Calculated properties

[r2SCAN+U] Ni2Ga2O5 (space group Cm): magnetic moment per atom = 0.0 Bohr magnetons per atom
[r2SCAN+U] Li3Ni2Fe3O8 (space group P4_332): modulus of elasticity in shear = 93 GPa, Young's modulus E = 233 GPa
[DFT (r2SCAN)] Mn3Pd4Sn (space group Im-3m): magnetic moment per atom = 0.0 Bohr magnetons per atom
[DFT (r2SCAN)] Sc3RhB2 (space group Pmmm): density = 4.88 g/cm3, formation energy with respect to competing phases = 48 meV/atom, cohesive energy per atom = 5.76 eV per atom, density of states at the Fermi energy = 0.44 per eV per atom
[DFT (r2SCAN)] Ca2TaWO6(110) surface (space group P2_1/c) (remark: may be polar): γ_surf = 1.5 J m⁻²
[r2SCAN+rVV10] LaAu3S3 (space group Fddd): density = 8.07 g/cm3, cohesive energy per atom = 4.43 eV per atom
[r2SCAN+D4] antimony arsenide (space group C2/m): formation energy per atom = 0.0 eV per atom
[DFT (r2SCAN)] Fe5PdGa6 (space group Immm): formation energy per atom = -0.1 eV per atom
[r2SCAN+rVV10] InHfSbS5 (space group P2_1/m): magnetic moment per atom = 0.0 Bohr magnetons per atom
[DFT (r2SCAN)] ErMn3B2 (space group P6/mmm): modulus of elasticity in shear = 115 GPa, Young's modulus E = 270 GPa
[LAK] zinc tetraphosphide (space group P2_1/c): density = 3.27 g/cm3, formation energy with respect to competing phases = 68 meV/atom
[DFT (r2SCAN)] VCoAl2 (space group P4/mmm): density = 5.35 g/cm3, cohesive energy per atom = 4.54 eV per atom, density of states at the Fermi energy = 0.39 per eV per atom
[DFT (r2SCAN)] VCo3Pd2 (space group C2/m) (remark: the magnetic order is undecided): magnetic moment per atom = 0.6 Bohr magnetons per atom
[DFT (r2SCAN)] Si3O4 (space group P-1): density = 2.16 g/cm3, formation energy with respect to competing phases = 88 meV/atom, cohesive energy per atom = 6.13 eV per atom
[hybrid DFT (HSE06)] Fe3GaIr2O9 (space group P6_3/mcm): calculated minimum direct energy gap = 1.25 eV
[DFT (r2SCAN)] ordered Ga0.5Al1.5O3 (space group I4_1/amd): mean atomic volume = 9 Å^3/atom
[DFT (r2SCAN)] Fe9Sn (space group Cmmm): formation energy per atom = 0.0 eV per atom
[DFT (r2SCAN)] Cu2Ti2O5 (space group P-1): calculated minimum direct energy gap = 0.73 eV
[DFT (r2SCAN)] CaAuGaO4 (space group Pna2_1): magnetic moment per atom = 0.0 Bohr magnetons per atom
[r2SCAN+U] cobaltous fluoride (space group Pbcn): formation energy per atom = -2.4 eV per atom [measured: CoF2 (P42/mnm): formation enthalpy -692.9 kJ/mol, or -2.394 eV/atom (298 K)]
[DFT (r2SCAN)] TaNbPd (space group P4/nmm): calculated Eg = 0.0 eV
[DFT (r2SCAN)] Ba2Sb2O7 (space group Imma): magnetic moment per atom = 0.0 Bohr magnetons per atom
[r2SCAN+rVV10] ZrTaV2Se6 (space group P21): formation energy per atom = -1.1 eV per atom
[DFT (r2SCAN)] bismuth uranate (space group P-3m1): magnetic moment per atom = 0.0 Bohr magnetons per atom
[r2SCAN+U] Mn3PdF8 (space group R-3): magnetic moment per atom = 1.1 Bohr magnetons per atom
[DFT (r2SCAN)] Ca2TiSe4 (space group P2_1): density = 3.97 g/cm3, formation energy with respect to competing phases = 112 meV/atom, cohesive energy per atom = 4.48 eV per atom
[DFT (r2SCAN)] ScOs2Sb (space group Fm-3m): formation energy per atom = -0.2 eV per atom
[r2SCAN+rVV10] sulphur monoxide (space group R-3): density = 1.91 g/cm3, formation energy with respect to competing phases = 54 meV/atom, cohesive energy per atom = 3.71 eV per atom
[r2SCAN+rVV10] Bi4As2S3 (space group C2/m): mean atomic volume = 27 Å^3/atom
[DFT (r2SCAN)] Li5BeMn2N3S(010) surface (space group Pc): IP = 2.9 eV
[r2SCAN+U] tetratitanium heptaoxide (space group P1): mean atomic volume = 11 Å^3/atom [measured: Ti4O7 (P-1): volume 10.57 Å³/atom (diffraction)]
[DFT-PBEsol] LuFeC2 (space group Amm2): formation energy per atom = -0.3 eV per atom